Computed values

When trigonal InBN₂ (#156) is calculated with rev-vdW-DF2 (remark: doubtful: it includes the strain energy of another functional's geometry), the formation energy is 0.1 eV per atom.

We ran PET-OMAD-S (machine-learned potential) on TlBi (R-3m) and found that its ΔE relative to the CsCl-type structure is -54.25 meV/atom.

We ran DFT (PBE) on NbWSe4 (P-6m2) and found that its mean density of states in a window of roughly ±0.2 eV centred on E_F is 0.462 states/eV per atom.

When trigonal Sn₃CaBa₂O₉ (#164) is calculated with HSE06 hybrid DFT, the theoretical E_g (direct) is 3.060 eV.

We ran DFT-LDA on rhombohedral Sn₂Co₂NbSc (#160) and found that its volume is 17 Å³ per atom.

We ran DFT (PBE) on trigonal Bi₂TiZn (#156) (-1.2% (0001) biaxial strain) and found that its unit cell dimension a is 4.324 angstrom, its c is 7.542 angstrom, its mass per unit volume is 7.222 g/cm3, its ⟨d_NN⟩ is 2.797 angstrom, its minimum first-shell coordination distance d_min of Zn is 2.805 angstrom and its longest Zn–neighbour distance in the first coordination sphere is 2.915 angstrom.

We ran rev-vdW-DF2 on monoclinic Sn₂Ge₂SSe₃ (#6) and found that its electron effective mass m* is 0.28 mₑ.

We ran DFT-LDA on tetragonal Cu₅Ag₂Mn₃ (#123) and found that its magnetic moment is 1.1 Bohr magnetons per atom.

We ran r2SCAN meta-GGA on spinel Sn₃N₄ and found that its electron effective mass m* is 0.12 mₑ.

Measurements on AlCo (Pm-3m) find a formation enthalpy of -26.4 kcal/mol (CsCl type). When CsCl-type AlCo is calculated with DFT (PBE), the formation energy is -0.6 eV per atom.

Experimentally, LaCuOS (P4/nmm) has a band gap of 3.1 eV (ZrCuSiAs type, direct). We ran HSE06 hybrid DFT on LaCuOS (P4/nmm) and found that its theoretical E_g (direct) is 2.994 eV.

We ran MACE-MPA-0 (machine-learned potential) on tetragonal Ag₂K₃Rb₃O₂ (#99) and found that its volume is 33 Å³ per atom.

When tetragonal Hf₂Ge₂PI (#99) is calculated with optB86b-vdW (remark: doubtful), the mean density of states in a window of roughly ±0.2 eV centred on E_F is 0.212 states/eV per atom.

When rhombohedral SnGeSTe (#160) is calculated with rev-vdW-DF2, the directional harmonic mean hole mass ⟨1/m_h*⟩⁻¹ is 0.147 mₑ, the shear modulus (VRH average) is 24.53 GPa, the Young's modulus (Voigt–Reuss–Hill average) is 60.62 GPa, the second-order elastic constant C11 is 87.39 GPa and the second-order elastic constant C12 is 23.28 GPa.

When CSi9 (R3m) is calculated with SCAN, the mean density of states in a window of roughly ±0.2 eV centred on E_F is 0.029 states/eV per atom.

When tetragonal Cr₂As (#129) is calculated with PET-OMat-S (machine-learned potential), the formation energy is 0.0 eV per atom.

When AgSrLaTeO6 (F-43m) is calculated with r2SCAN meta-GGA (remark: doubtful), the directional harmonic mean hole mass ⟨1/m_h*⟩⁻¹ is 0.751 mₑ.

We ran GFN1-xTB (tight binding) on monoclinic MoWS₃Se (#8) (shear strain of +6.75% between the [001] and [010] directions) (remark: doubtful: it relaxed to a cell whose proportions differ from the given one's by over 8%) and found that its theoretical E_g (direct) is 1.707 eV.

We ran GLLB-SC on Sr2ZnMoO6 (Fm-3m) (+1% uniaxial strain along [001]) and found that its theoretical E_g (direct) is 3.972 eV.

When tetragonal TaO₂F (#123) (under uniaxial strain of -1.5% in the [110] direction) is calculated with PET-OMAD-S (machine-learned potential), the volume is 15 Å³ per atom.

When tetragonal Bi₂OSCl₂ (#115) is calculated with r²SCAN+D4, the directional harmonic mean hole mass ⟨1/m_h*⟩⁻¹ is 0.747 mₑ.

Experimentally, unstrained TiN (Fm-3m) has a volume of 9.51 Å³/atom (diffraction). When hexagonal TiN (#194) (under uniaxial strain of -2% in the [112̄0] direction) is calculated with CHGNet 0.3.0 (machine-learned potential), the volume is 10 Å³ per atom.

Measurements on FeNi (P4/mmm) find a volume of 11.49 Å³/atom (diffraction). When tetragonal FeNi (#99) (input structure in space group P4mm) is calculated with PET-OMat-S (machine-learned potential), the volume is 11 Å³ per atom.

When tetragonal B₃P₂As (#119) (+1% strain along the [100] axis, no transverse cell relaxation) is calculated with GW (G₀W₀@PBE), the theoretical energy band gap is 1.7 eV.

When tetragonal InPd₆Fe (#123) (in the FePd₆Au lattice) is calculated with DFT (PBE), the magnetic moment is 0.6 Bohr magnetons per atom.

When orthorhombic AlBNP (#38) is calculated with rVV10, the formation energy is -0.2 eV per atom.

When a freestanding sheet of MoSeTe is calculated with Stillinger-Weber (force field), the mean in-plane stiffness (2D Young's modulus) is 88.76 N/m.

We ran HSE03 on orthorhombic ordered Ge₀.₅Si₀.₅O₂ (#65) (+2% (001) biaxial strain) and found that its theoretical E_g (direct) is 4.411 eV.

We ran DFT (PBEsol) on monoclinic Zn₅MgO₆ (#8) (under uniaxial strain of -1% in the [100] direction) and found that its volume is 12 Å³ per atom.

We ran GFN1-xTB (tight binding) on trigonal ordered Sn₀.₅Si₀.₁₂₅Ge₀.₃₇₅ (#156) (+1.5% (0001) biaxial strain) and found that its energy relative to the unstrained structure is 3.759 meV/atom and its mean in-plane normal stress in the tension-positive convention is 1.343 GPa.

In the lab, V2C (Pbcn) shows a volume of 10.99 Å³/atom (diffraction). When cubic V₂C (#227) is calculated with GFN1-xTB (tight binding), the volume is 11 Å³ per atom.

We ran DFT (PBEsol) on trigonal MoTiN₂ (#156) and found that its mean density of states in a window of roughly ±0.2 eV centred on E_F is 0.432 states/eV per atom and its average electron speed at the Fermi level is 2.441 10⁵ m/s.